Calculated properties

| Formula | Space group | Case | Method | Remark | Volume [Å³/atom] | observed |
|---|---|---|---|---|---|---|
| Ti<sub>4</sub>NbN<sub>5</sub> (titanium niobium nitride) | R-3m, rhombohedral | +1.5% [11-20] uniaxial strain | PET-MAD-S 1.6 (machine-learned potential) | - | 9.8 | - |
| Sr<sub>4</sub>HgCdGe<sub>2</sub> (strontium mercury cadmium germanide) | R-3m, rhombohedral | P = 4 GPa | PET-MAD-S 1.6 (machine-learned potential) | - | 27.3 | - |
| Y<sub>2</sub>Sc<sub>2</sub>InGa<sub>2</sub>N<sub>7</sub> | Imm2, orthorhombic | - | PET-OMAD-S (machine-learned potential) | - | 11.8 | - |
| WS<sub>3</sub> (tungsten sulfide) | P-42<sub>1</sub>m, tetragonal | - | LDA | doubtful: it relaxed to a cell whose proportions differ from the given one's by over 8% | 28.0 | - |
| Ti2CoNi3Si6 | Amm2 | +3% uniaxial strain along [001] | MACE-MPA-0 (machine-learned potential) | doubtful: it relaxed to a cell whose proportions differ from the given one's by over 8% | 13.8 | - |
| Hf<sub>6</sub>TaNbC<sub>8</sub> (hafnium tantalum niobium carbide) | C2/m, monoclinic | -1.5% isotropic strain within the (001) plane | r2SCAN | - | 11.8 | - |
| TiSnPt2S8 | C2/m | - | GFN1-xTB (tight binding) | doubtful: it relaxed to a cell whose proportions differ from the given one's by over 8% | 19.0 | - |
| V2WMo2C5 | R-3m | - | rev-vdW-DF2 | - | 9.9 | - |
| alpha-PbF2 | Pnma | - | PET-OMAD-S (machine-learned potential) | - | 15.8 | volume = 15.91 Å³/atom (diffraction) |
| MgSnAs2 | R3m | -0.75% uniaxial strain along [11-20] | PET-MAD-S 1.6 (machine-learned potential) | - | 27.8 | - |
| Ga<sub>5</sub>AlP<sub>4</sub>As<sub>2</sub> | Cm, monoclinic | -3% isotropic strain within the (100) plane | GFN1-xTB (tight binding) | - | 21.9 | - |
| MoTiS<sub>4</sub> (molybdenum titanium sulfide) | P-4m2, tetragonal | - | PBEsol | - | 17.1 | - |
| Ti<sub>2</sub>RuAlO<sub>6</sub> (titanium ruthenium aluminum oxide) | C2/m, monoclinic | P = 12 GPa | PBEsol | - | 10.2 | - |
| wurtzite CdS | P6<sub>3</sub>mc, hexagonal | +2.4% isotropic strain within the (11-20) plane | LDA | - | 24.2 | unstrained CdS (P63mc): volume = 25.12 Å³/atom (diffraction) |
| Ga<sub>3</sub>AsSb<sub>2</sub> | I-4m2, tetragonal | - | AM05 | - | 27.2 | - |
| GeSi5N8 | Pm | +1.6% biaxial strain in the (010) plane | MACE-MPA-0 (machine-learned potential) | - | 11.2 | - |
| YLuAl2O6 | I-42m | - | PBEsol | - | 9.9 | - |
| Sr<sub>2</sub>TiNbO<sub>6</sub> (strontium titanium niobium oxide) | P4/mmm, tetragonal | +1.5% isotropic strain within the (001) plane | MACE-MPA-0 (machine-learned potential) | - | 13.3 | - |
| YAuSb<sub>2</sub> (yttrium gold antimonide) | P4/nmm, tetragonal | - | PBEsol | - | 23.3 | - |
| PtAgCu<sub>4</sub> intermetallic | Cm, monoclinic | - | PET-OMat-S (machine-learned potential) | - | 13.5 | - |
| MoVP2Br2 | P-6m2 | - | r2SCAN+rVV10 | - | 21.5 | - |
| Al<sub>3</sub>NPAs | P3m1, trigonal | - | PBE | - | 18.0 | - |
| MgAl<sub>2</sub>PbO<sub>6</sub> (magnesium aluminum lead oxide) | P4/mmm, tetragonal | - | PBE | - | 10.6 | - |
| wurtzite InN | P6<sub>3</sub>mc, hexagonal | - | PBE | - | 16.1 | volume = 15.39 Å³/atom (diffraction) |